PBEsol run on PdAu in #164, superlattice period 3 + 3 finished: volume = 16 Å³/atom
PBEsol run on TiGeO₄ in #4, superlattice period 2 + 2 finished: volume = 19 Å³/atom
PBEsol run on ZrTaC₂ in #164, superlattice period 3 + 3 finished: volume = 12 Å³/atom
MACE-MPA-0 (machine-learned potential) run on Hf₂InN in #166 finished: volume = 17 Å³/atom
HISS run on Zr₄MnFe₃ in #123 finished: volume = 16 Å³/atom
PET-OMat-S (machine-learned potential) run on ordered Hf₀.₅Ti₀.₅Pd₃ in #123, superlattice period 2 + 2 finished: volume = 16 Å³/atom
r2SCAN+SOC run on Ta2Ti2WRu3 in P4mm, 2 + 2 superlattice finished: volume = 15 Å³/atom
PBEsol run on CsAuHgTeSe in Pmma, 2 + 2 superlattice finished: volume = 33 Å³/atom
r2SCAN run on Sc₂Rh₄Ni₂BC in #123, superlattice period 2 + 2 finished: volume = 13 Å³/atom
r2SCAN run on CaCoAuSiGe in #44, superlattice period 1 + 1 finished: volume = 18 Å³/atom
PBEsol+D3(BJ) run on ordered AlSb₀.₅As₀.₅ in #65, superlattice period 3 + 3 finished: volume = 26 Å³/atom
HSE06 run on ordered Cs₀.₅Rb₁.₅PtBi₂ in #38 finished: volume = 39 Å³/atom
PBEsol run on Li2SiTe3 in Imm2 finished: volume = 29 Å³/atom
PBEsol run on NbWB4 in R3m, 1 + 1 superlattice finished: volume = 9 Å³/atom
PET-OMat-S (machine-learned potential) run on LaAuCuGaSn in Pma2, 2 + 2 superlattice finished: volume = 22 Å³/atom
r2SCAN run on VAu₂ in #12 finished: volume = 16 Å³/atom; vs observed: VAu2 (Cmcm): volume 15.93 Å³/atom (diffraction)
PET-OMat-S (machine-learned potential) run on Y₄PdPtAl₂ in #25, superlattice period 1 + 1 finished: volume = 24 Å³/atom
SevenNet-0 (machine-learned potential) run on Pt5Ru in Cmmm finished: volume = 16 Å³/atom
OFR2 run on Zr₂TaSb in #123 finished: volume = 21 Å³/atom
r2SCAN run on alpha-chromium finished: volume = 11 Å³/atom; vs observed: volume 11.99 Å³/atom (diffraction)
PET-OMat-S (machine-learned potential) run on ordered Mg₀.₅Zn₀.₅O in #123, superlattice period 1 + 1 finished: volume = 10 Å³/atom
HSE12s run on Pd2AgZn in P4/mmm finished: volume = 15 Å³/atom
LDA run on cubic perovskite lanthanum aluminate finished: volume = 11 Å³/atom; vs observed: volume 11.11 Å³/atom (diffraction)
r2SCAN run on Sr₂Zn₂In₄SnPb in #99, superlattice period 1 + 1 finished: volume = 27 Å³/atom